Simulation summary

When Cd0.25Zn0.75O (alloy, P63mc) is measured, the band gap is 2.46 eV (film, near-band-edge luminescence).
Q: What does r2SCAN give for ordered Cd0.25Zn0.75O (space group Amm2)?
A: The computed band-gap energy is 0.70 eV.

Q: What does EAM (force field) give for TiCuAl2 (space group R3m)?
A: The single-crystal elastic constant C44 is 27.17 GPa, the Hill-averaged Poisson ratio is 0.334, the aggregate compressional wave velocity V_P is 5.367 km/s, the polycrystalline shear wave velocity is 2.681 km/s and the Θ_D (elastic) is 356.0 K.